DFT (PBEsol) predicts that HfSeH$_{2}$ (Pmn2$_{1}$) has a Debye characteristic temperature from elastic data of 424.4 K.
r2SCAN meta-GGA predicts that Ca$_{5}$As$_{7}$P (Cm) has a formation enthalpy of -1.02 eV/atom.
Tersoff (force field) gives 27R-silicon carbide (uniaxial [0001] strain of -1%) a ΔE vs. the undeformed cell of 1.735 meV atom⁻¹ and an applied uniaxial stress (σ > 0 for tension) of -5.388 GPa.
HSE06 hybrid DFT gives Fe$_{2}$Si (diiron silicide) (P-3m1) a calculated energy gap of 0.00 eV.
r2SCAN meta-GGA predicts that rhombohedral ordered HgS0.2Se0.2Te0.6 (R3m, no. 160) (uniaxial [0001] strain of +2%) has a frequency of the lowest Γ-point optical mode (negative values denote imaginary frequencies) of 14.27 1/cm.
r2SCAN meta-GGA predicts that LaIr$_{3}$Ni$_{2}$ (P6/mmm) has a density of states within about 0.2 eV of the Fermi energy of 0.815 states/eV per atom, a direction-averaged Drude plasma frequency of 4.782 eV, a Drude ħω_p (ab-plane component) of 4.992 eV, a c-axis Drude plasma frequency of 4.330 eV, an orientation-averaged ρλ product of 9.706 10⁻¹⁶ Ω m² and a ρλ perpendicular to the c-axis of 9.102 10⁻¹⁶ Ω m².
PET-OMAD-S (machine-learned potential) predicts that rock-salt cesium fluoride has an average volume per atom of 26.3 A^3/atom. When it is measured, the volume is 27.11 Å³/atom (diffraction).
HSE06 hybrid DFT predicts that KTlCu$_{4}$Nb$_{2}$S$_{8}$ (Pm) has a formation enthalpy of -0.86 eV/atom.
r2SCAN meta-GGA gives zinc-blende beryllium sulfide (biaxial ε$_{∥}$ = -2%, (110) plane) a ΔE vs. the undeformed cell of 8.502 meV atom⁻¹ and an avg. in-plane stress (+ = tension) of -4.722 GPa.
HSE06 hybrid DFT gives Rb$_{3}$WO$_{3}$F$_{3}$ (R3) a calculated energy gap of 6.13 eV.
DFT-LDA gives YCu$_{2}$Ag$_{2}$Zn$_{2}$ (Imm2) a formation enthalpy of -0.22 eV/atom.
DFT (PBEsol) gives Nb6Cr (C2/m) (-1% uniaxial strain along [100]) a density of states within about 0.2 eV of the Fermi energy of 1.246 states/eV per atom, a ΔE vs. the undeformed cell of 0.286 meV atom⁻¹ and an applied uniaxial stress (σ > 0 for tension) of -0.968 GPa.
mBEEF predicts that Cd2Sn2ZnSe5 (R3m) has an electron effective mass m* of 0.63 m_e.
DFT (PBEsol) gives Ti$_{2}$Si (P6$_{3}$/mmc) an average volume per atom of 14.7 A^3/atom.
SG4 gives Ag$_{2}$SnF$_{6}$ (P-31m) (remark: doubtful: the cell is unstable against strain in DFT) a C11 of 56.40 GPa, a C12 of 47.30 GPa, a C13 of 56.99 GPa, a C33 of 79.72 GPa and a C44 of 3.80 GPa.
r2SCAN meta-GGA gives ordered RhSn$_{1.5}$Si$_{0.5}$ (Fmm2) a density of states within about 0.2 eV of the Fermi energy of 0.362 states/eV per atom.